Calculated properties

CoTe2 (Pnnm), (010) surface plane, 12.4 Å slab; DFT-PBEsol; density of electronic states g(E) within roughly 0.2 eV on either side of the Fermi level 0.462 states/eV per atom
Cd2ZnO3 (P-3m1); DFT-PBEsol; calculated band gap 0.00 eV
MnFe2Ni9 (P4/mmm); DFT-PBEsol; density of electronic states g(E) within roughly 0.4 eV on either side of the Fermi level 0.851 states/eV per atom; spin polarization ratio near the Fermi energy -34.04 %; maximum local spin moment 3.213 μ_B
FePd (R-3m), (11-20) surface, 6.8 Å film; DFT-PBE; ⟨dNN⟩ 2.574 Å; separation of the film's two opposite outermost atomic planes 5.434 Å; shortest interatomic distance 2.462 Å
ZnSnP2 (P-4m2), neutral vacant Sn site, 32-atom supercell; DFT-r2SCAN (remark: doubtful: the moment doesn't fit the electron count, so bands are partly filled on this k-mesh); net magnetic moment of the simulation cell (spin only) 2.881 μ_B; maximum local spin moment 0.273 μ_B
NaHg2 (P6/mmm), (10-10) surface plane, 9.0 Å slab; PET-OMAD-S (machine-learned potential); surface formation energy 0.57 J/m^2
BP (P63/mmc), isolated sheet, 2-layer slab; DFT-HSE06; calculated minimum direct energy gap 0.838 eV; vs experiment: BP (F-43m): smallest direct gap = 4.25 eV (film, photo- and electroreflectance)
alpha-GeSe (Pnma), sheet, 4 layers; DFT-PBE; EA 3.69 eV; vs experiment: GeSe (Pnma): electron affinity = 4.27 eV (ionisation energy less the band gap)
CdHgSe2 (P3m1), S atom occupying a Se lattice site (next to 3 Cd and 1 Hg), 1-in-18 replacement; DFT-PBE; lattice parameter along the a axis 4.401 Å; c-axis length 7.191 Å; average bond length at the dopant site (4 nearest neighbors) 2.604 Å; change in average atomic volume -0.740 %
GaAl2N3 (P-3m1), neutral Al-on-N antisite (next to 6 Al), 24-atom cell, from the pure elements; MS2 (remark: doubtful: it includes the strain energy of another functional's geometry); E_f 14.94 eV
Pd (Fm-3m), (111) surface, 17.9 Å film; DFT-PBEsol; ⟨dNN⟩ 2.739 Å; separation of the film's two opposite outermost atomic planes 15.68 Å; shortest interatomic distance 2.738 Å
AlIn2GaAs3P (Cm); DFT-PBEsol; ΔEf -0.28 eV atom⁻¹
LaIn (I4/mmm); DFT (LDA); density of electronic states g(E) within roughly 0.4 eV on either side of the Fermi level 0.917 states/eV per atom
CsCNS (Pnma), (100) surface plane, 15.9 Å slab; revTPSS (remark: doubtful: it includes the strain energy of another functional's geometry); surface formation energy 0.08 J/m^2
rhombohedral BN, isolated sheet, 3-layer slab; DFT (LDA) (remark: doubtful); EA 1.77 eV; vs experiment: BN (cubic, F-43m): electron affinity = -0.3 eV
SD-Li2PNO2, neutral N interstitial, 48-atom supercell, elemental reference states; DFT-PBEsol; E_f 4.11 eV
Si4Ge3C (P-43m), As atom occupying a Ge lattice site, 1-in-12 replacement; MACE-MPA-0 (machine-learned potential); substitution energy -0.30 eV
SnSi3 (C2/m), (110) surface plane, H-passivated thin film, t = 7.7 Å; DFT-PBE; VBM depth below vacuum 4.89 eV
TaAsP, (100)-oriented slab, ≈12-Å-thick layer with the outermost As substituted by Sb, indices in the ordered crystal's lattice basis; DFT-PBEsol; ⟨dNN⟩ 2.560 Å; separation of the outermost nuclei along the surface normal 10.71 Å; nearest-neighbour separation between a substitutional atom and the host film 2.973 Å
alpha-SnS (Pnma), P substituting for S, under +2.4% of biaxial strain in the (100) plane, 1 in 16; rVV10; substitution energy 1.95 eV
Cu2ScAlO4 (P2/m), neutral Cu-on-Al antisite, 32-atom supercell; HSE03; calculated HOMO-LUMO energy gap ΔEHL 0.000 eV; net magnetic moment of the simulation cell (spin only) 2 μ_B; maximum local spin moment 0.759 μ_B
CuSbS2 (Pnma), (100) surface plane, 15.0 Å slab; PBE+D3(BJ); calculated minimum direct energy gap 0.598 eV; vs experiment: bulk CuSbS2 (Pnma): smallest direct gap = 1.45 eV (powder, diffuse reflectance)
TaVP2 (Imm2), (100) surface, 4.9 Å film; vdW-DF; density of electronic states g(E) within roughly 0.2 eV on either side of the Fermi level 1.124 states/eV per atom
Mg3CuO4 (Pm-3m), neutral Cu vacancy, 32-atom cell; SCAN; density of electronic states g(E) within roughly 0.4 eV on either side of the Fermi level 0.155 states/eV per atom